Computed values

PET-OMAD-S+D3(BJ) (machine-learned potential) run on NbSBr2 in C2 (remark: doubtful: it relaxed to a cell whose proportions differ from the given one's by over 8%) finished: volume = 23.8 Å³/atom
GGA-PBEsol run on CaAgAs in P-6m2 finished: volume = 22.4 Å³/atom; vs observed: CaAgAs (P-62m): volume 21.32 Å³/atom (diffraction)
SevenNet-l3i5 (machine-learned potential) run on CuAlF6 (copper aluminum fluoride) in P3 finished: volume = 11.7 Å³/atom
HSE03 run on Ba2Au2Zn intermetallic in C2/m, -1.6% (001) biaxial strain finished: volume = 30.9 Å³/atom
r²SCAN+D3(BJ) run on ScAsSeTe2 in R-3m finished: volume = 26.8 Å³/atom
r2SCAN meta-GGA run on FeNi2Ga in Fm-3m, spins parallel finished: volume = 11.7 Å³/atom
r2SCAN meta-GGA run on Hf2ZrTi3Sn3 intermetallic in Amm2 finished: volume = 20.6 Å³/atom
GGA-PBEsol run on Ga3Al2P4Sb in R3m, -1.5% biaxial strain in the (11-20) plane finished: volume = 21.4 Å³/atom